YbB12 (Fm-3m): calculated and measured properties

Density. Calculations give 5.03 g/cm³ with DFT (LDA), 4.85 g/cm³ with r2SCAN+rVV10, 4.899 g/cm³ with DFT-PBEsol and 4.84 g/cm³ with DFT-r2SCAN. In the lab it is 4.825 g/cm³ (X-ray density) and 4.824 g/cm³ (UB12 type).

C44. Calculations give 245 GPa with DFT-r2SCAN. Measurements give 177.4 GPa (by ultrasonic pulse echo, on a single crystal).

Band gap. Calculations give 0.00 eV with DFT (LDA), 0.00 eV with DFT-HSE06, 0.00 eV with PBEsol+D3(BJ)-ATM, 0.00 eV with DFT-r2SCAN, 0.00 eV with DFT-PBEsol and 0.00 eV with r2SCAN+rVV10. Experiment gives 0.03 eV (optical gap, approximate, low-temperature Kondo semiconducting state, optical conductivity), 0.01 eV (cubic UB12-type, high-resolution photoemission spectroscopy) and 0.01 eV (electrical resistivity).